ISbSe (Pnma, No. 62), on the r2SCAN+rVV10 structure by an optimally tuned hybrid with spin-orbit coupling -> calculated least direct gap 2.10 eV
NdVO4 (I41/amd), on the r2SCAN structure by an optimally tuned hybrid (remark: 4f levels left out) -> calculated least direct gap 5.20 eV [expt.: band gap 3.72 eV (optical absorption)]
AlCaF6Li (LiCAF) by PBE0 -> calculated least direct gap 10.93 eV [expt.: optical gap 11.07 eV (VUV absorption edge at 112 nm)]
rock-salt RbH (Fm-3m) by BEEF-vdW -> calculated least direct gap 3.17 eV [expt.: optical gap 4.91 eV (at an unstated temperature, by optical transmission)]
Nb2O15Pb2Se4 (C2/c, No. 15) by vdW-DF2 -> calculated least direct gap 2.80 eV
pyrite-type NiS2 (Pa-3, No. 205) by HSE06 -> calculated least direct gap 2.53 eV
OSTh (P4/nmm, No. 129) by HSE06 -> calculated least direct gap 2.01 eV [expt.: optical gap 2.22 eV (at an unstated temperature, by optical absorption, on a single crystal)]
perovskite InLaO3 by r2SCAN -> calculated least direct gap 3.44 eV
B3 BeTe, on the r2SCAN structure by HISS -> calculated least direct gap 4.88 eV [expt.: smallest direct gap 4.2 eV]
AgCl6Cs2In double perovskite, on the r2SCAN+rVV10 structure by PBE0 -> calculated least direct gap 3.07 eV
chalcopyrite GaLiTe2, on the r2SCAN+rVV10 structure by TASK -> calculated least direct gap 2.93 eV [expt.: band gap 2.31 eV (chalcopyrite)]
Mg3(BO3)2 (Pnnm) by HSEsol -> calculated least direct gap 7.69 eV